Calculated properties

1. AlBa<sub>2</sub>O<sub>5</sub>Y (space group No. 11): DFT-r2SCAN net moment 0.00 μB per atom
2. Se<sub>4</sub>SiY<sub>5</sub>(010) surface (space group No. 71): DFT-r2SCAN adsorption energy of whole NH3 in r2SCAN -0.99 eV
3. CoIr<sub>2</sub>Mo(010) surface (space group No. 63): DFT-r2SCAN adsorption energy of whole H2O in r2SCAN -0.47 eV
4. GeSe (space group Pmn21): r2SCAN+D4 energy of formation -0.19 eV per atom [experiment: GeSe (Pnma): formation enthalpy = -50.3 kJ/mol (298.15 K, fluorine combustion calorimetry)]
5. Al<sub>5</sub>Ni<sub>4</sub>S (space group No. 139): DFT-r2SCAN volume 13.7 Å³ per atom
6. FeGaO3 (space group C2/m): r2SCAN+U calculated band gap 2.73 eV [experiment: FeGaO3 (orthorhombic Pna21): band gap = 2.2 eV (powder, 300 K, UV-vis diffuse reflectance)]
7. Pr3Os4Ge13 (space group Pm-3n): DFT-r2SCAN energy of formation -0.31 eV per atom
8. Er<sub>2</sub>RhSi<sub>3</sub>(112) surface (space group No. 69): r2SCAN+rVV10 surface energy 1.60 J/m²
9. o-silicon monophosphide: r2SCAN+rVV10 net moment 0.00 μB per atom
10. Na2Ti4O9 (space group C2/m): DFT-r2SCAN volume 12.1 Å³ per atom
11. PtTi5O12 (space group P-421m): r2SCAN+U calculated band gap 1.33 eV
12. O<sub>6</sub>SiSr<sub>2</sub>Ti (space group No. 225): DFT-r2SCAN hole self-trapping energy 0.19 eV, depth of the self-trapped hole's level 1.01 eV
13. hafnium zirconate (space group No. 51): DFT-r2SCAN net moment 0.00 μB per atom
14. Ba<sub>3</sub>F<sub>12</sub>Y<sub>2</sub> (space group No. 127): an estimate of Ce³⁺'s light (PBEsol ΔSCF and a learned potential's force constants, scaled to measurement) estimated energy of Ce³⁺'s 5d-4f emission 3.99 eV
15. sodium metazirconate (space group No. 15): DFT-r2SCAN shear modulus 59 GPa, Young's modulus 146 GPa
16. K<sub>3</sub>Te<sub>8</sub>Y<sub>4</sub> (space group No. 166): r2SCAN+rVV10 energy of formation -1.55 eV per atom
17. Ba<sub>2</sub>Bi<sub>2</sub>O<sub>5</sub>(100) surface (space group No. 14): DFT-r2SCAN surface energy 0.31 J/m²
18. GeNi<sub>2</sub>Si (space group No. 26): DFT-r2SCAN energy of formation -0.35 eV per atom
19. bismuth pyrotitanate (space group No. 227): r2SCAN+U energy of formation -2.41 eV per atom
20. CaMgO<sub>6</sub>Pb<sub>2</sub> (space group No. 31): DFT-r2SCAN density 7.42 g/cm³, energy above competing phases 83 meV/atom, cohesive energy 4.44 eV/atom
21. CsScO2 (space group R-3m), (10-17) surface: r2SCAN+rVV10 surface energy 0.41 J/m²
22. As<sub>10</sub>Cs<sub>2</sub>Na<sub>2</sub>P<sub>2</sub>Si<sub>11</sub>Sn (space group No. 6): DFT-r2SCAN density 3.29 g/cm³, energy above competing phases 14 meV/atom, cohesive energy 3.65 eV/atom
23. Nb<sub>5</sub>O<sub>16</sub>Ru<sub>3</sub> (space group No. 35): DFT-r2SCAN density 6.23 g/cm³, energy above competing phases 45 meV/atom, cohesive energy 6.34 eV/atom, states at Fermi level 0.06 per eV per atom
24. bismuth indate (space group No. 62): DFT-HSE06 net moment 0.00 μB per atom